DFT results

PET-OMAD-S (machine-learned potential) gives wurtzite CdS (remark: without LO-TO splitting) a highest Γ-point phonon frequency of 294 cm-1. Experimentally, CdS (F-43m) has a highest zone-centre phonon of 246 cm⁻¹ (film, 4.1 nm, 100 K, in situ resonant Raman).

MACE-MPA-0 (machine-learned potential) gives C2TiW [#25] an E_f of -0.3 eV atom⁻¹.

PBE gives SrTiRu2Si2 [P4mm] a DOS near E_F (about ±0.2 eV) of 0.680 states/eV per atom.

LDA predicts that AlB3N4 [#187] has an E_f of -1.0 eV atom⁻¹.

r2SCAN gives B2GaN2P [#156] a density of 4.260 g/cm^3, a ⟨d_NN⟩ of 1.757 Å, a lattice parameter a of 3.018 Å, a c of 7.429 Å and a mean Ga-site bond distance (CN = 4) of 1.906 Å.

LDA gives Ge2Si3Sn [#156] (ε_biax = +3.6% in the (0001) plane) (remark: without LO-TO splitting) a highest Γ-point phonon frequency of 412 cm-1.

PBEsol predicts that InNaO2 [#166] has a lattice parameter a of 3.245 Å, a c of 16.39 Å, a density of 5.659 g/cm^3, a ⟨d_NN⟩ of 2.267 Å, a d_min(In–first shell) of 2.210 Å and a distance from In to its farthest first-shell neighbor of 2.210 Å. Experimentally, it has a = 3.235, c = 16.35 Å (CsCl2I type).

PBE gives Pb2TiSnO6 [Pmm2] (+1.5% biaxial strain in the (100) plane) a distance from Sn to its farthest first-shell neighbor of 2.315 Å and an ε_zz (z normal to the (100) plane) of -1.146 %.

SevenNet-0 (machine-learned potential) predicts that low cristobalite (O2Si) (-1.5% strain along [001], no Poisson relaxation) has a strain energy of 0.448 meV atom⁻¹ and a uniaxial stress (tension positive) of -0.631 GPa.

PBEsol gives Ag2BaGeS4 [#121] (ε_biax = +2% in the (001) plane) a lattice parameter a of 6.868 Å, a c of 7.856 Å, a density of 4.965 g/cm^3, a ⟨d_NN⟩ of 2.453 Å, a d_min(Ag–first shell) of 2.593 Å and a distance from Ag to its farthest first-shell neighbor of 2.593 Å. When unstrained Ag2BaGeS4 (tetragonal, I-42m) is measured, a = 6.82 Å and the density is 4.898 g/cm³ (calculated from X-ray cell).

r2SCAN gives Al2As4BGa [#8] a d_min(As–first shell) of 2.147 Å and a distance from As to its farthest first-shell neighbor of 2.498 Å.

PBEsol predicts that Hg7Mo [#225] has a density of 15.25 g/cm^3, a ⟨d_NN⟩ of 3.068 Å, a lattice parameter a of 8.678 Å and a mean Hg-site bond distance (CN = 12) of 3.068 Å.

optB86b-vdW predicts that Ba2F6OTi [#9] has a calculated lowest direct bandgap of 3.903 eV.

LDA gives α-cristobalite GeO2 (remark: without LO-TO splitting) a highest Γ-point phonon frequency of 920 cm-1. In the lab, GeO2 (rutile, P42/mnm) shows a highest zone-centre phonon of 870 cm⁻¹ (single crystal, B2g, Raman).

PBE predicts that AsGaInSb [#160] (remark: without LO-TO splitting) has a highest Γ-point phonon frequency of 207 cm-1.

LDA predicts that GaMn3N [#221] (ε_biax = +1% in the (001) plane) has a net magnetization of 0.6 μ_B/atom.